cubic Ca2NiH6 in No. 225 by r²SCAN → ΔH_f -0.52 eV per atom
tetragonal hafnium germanate (HfGeO4) in No. 141 by a calculation of effective masses (r2SCAN on HSE06's structure, without spin-orbit coupling) → effective hole mass m_h* along the direction of smallest mass 2.07 mₑ, m_h* along the heaviest direction 5.72 mₑ, energy separation between the highest and second-highest valence bands at the VBM k-point 0.19 eV, minimum interband spacing to the next-higher band over near-edge electron states 1.27 eV, minimum splitting between the top two valence bands near the VBM 0.06 eV
tetragonal K3AuS3 in No. 136 by r2SCAN+rVV10 → V/N 29.1 Å^3/atom
KF3 in I4/mcm by G0W0 with spin-orbit coupling → calculated energy band gap 6.77 eV
monoclinic Zr2HS3Br3 in No. 8 by r2SCAN+rVV10 → ρ 3.84 g/cm^3, E_compound − E_competing phases 11 meV/atom, cohesive energy 4.53 eV per atom
Ba2Si2HF in Amm2 by r²SCAN → ρ 4.05 g/cm^3, E_compound − E_competing phases 101 meV/atom, cohesive energy 4.10 eV per atom, total density of states (TDOS) at E_F 0.30 per eV per atom
tetragonal AgIn3As2Se2 in No. 115 by r2SCAN+rVV10 → total magnetic moment per atom 0.00 μB per atom
rhombohedral SnP2S6 in No. 146 by r2SCAN+rVV10 → total magnetic moment per atom 0.00 μB per atom
monoclinic lanthanum diarsenide (LaAs2) in No. 9 by r2SCAN+rVV10 → E_compound − E_competing phases 7 meV/atom
BS in Pnnm by r2SCAN+rVV10 → total magnetic moment per atom 0.00 μB per atom
TiTa6W in R3m by GGA-PBE → V/N 17.8 Å^3/atom
monoclinic Li2CoO3 in No. 12 by HSE → calculated energy band gap 2.88 eV
rhombohedral Mg2OsH6 in No. 148 by r2SCAN+rVV10 → total magnetic moment per atom 0.00 μB per atom
K5Na2Se in P-3m1 by r²SCAN → total magnetic moment per atom 0.00 μB per atom
trigonal Nb2In7C in No. 164 by r²SCAN → ΔH_f -0.17 eV per atom
Na3NbSbO2(PO4)3 in Cc by at 0 K, r2SCAN → maximum clamped Pockels coefficient r^S 17.71 pm/V, constant-strain EO figure of merit n³r in the most favorable direction 102.4 pm/V, maximum clamped n³r/ε (ε along the applied field) 6.29 pm/V
orthorhombic Li4TiCuP3 in No. 44 by r²SCAN → r2SCAN electronic dielectric constant 9.43
cubic zinc cyanide in No. 215 by HSE → calculated energy band gap 7.70 eV
trigonal CuScS2 in No. 156 by r²SCAN → V/N 18.1 Å^3/atom [lab value: volume 18.40 Å³/atom (diffraction)]
rhombohedral LiMgBe3Al in No. 160 by r²SCAN → V/N 12.7 Å^3/atom
tetragonal MgAl2Si2 in No. 122 by r²SCAN → ρ 2.14 g/cm^3, E_compound − E_competing phases 80 meV/atom, cohesive energy 3.63 eV per atom
orthorhombic KPtTl in No. 62 by r2SCAN with the coupling to phonons → γ (r2SCAN) 1.93 mJ/(mol K²)
monoclinic BiCr3S6 in No. 12 by r2SCAN+rVV10 → V/N 20.5 Å^3/atom
SrHSeBr in C2/m by HSE → calculated energy band gap 4.23 eV